DFT results

Calculations on PtAs (space group P6_3/mmc) with r²SCAN yield a volume of 17.8 Å³/atom.
With r2SCAN+rVV10, we obtain for bismuth titanium niobate (Bi3TiNbO9) (space group P2_1) a volume of 13.0 Å³/atom.
Calculations on 3R-CaSi2 (space group R-3m) with optB86b-vdW yield a volume of 22.1 Å³/atom. Measurements on CaSi2 (P-3m1) find a volume of 22.25 Å³/atom (diffraction).
Calculations on Cu2ZnGeTe3Se (space group Cm) with r2SCAN+rVV10 yield a volume of 25.4 Å³/atom.
Calculations on La2W2O9 (space group P-1) with r²SCAN yield a volume of 13.5 Å³/atom. Experiment gives it a volume of 13.37 Å³/atom (293 K, diffraction).
With HSE, we obtain for Rb2GeS3 (space group C2/m) a volume of 31.8 Å³/atom. In the lab, it shows a volume of 30.40 Å³/atom (296 K, diffraction).
With r2SCAN+rVV10, we obtain for cubic barium zirconate (space group Pm-3m) a volume of 14.8 Å³/atom. In experiments on BaZrO3 (Pm-3m), the volume is 14.73 Å³/atom (diffraction).
With r²SCAN, we obtain for Ra2IrO5 (space group Pnma) a volume of 16.0 Å³/atom.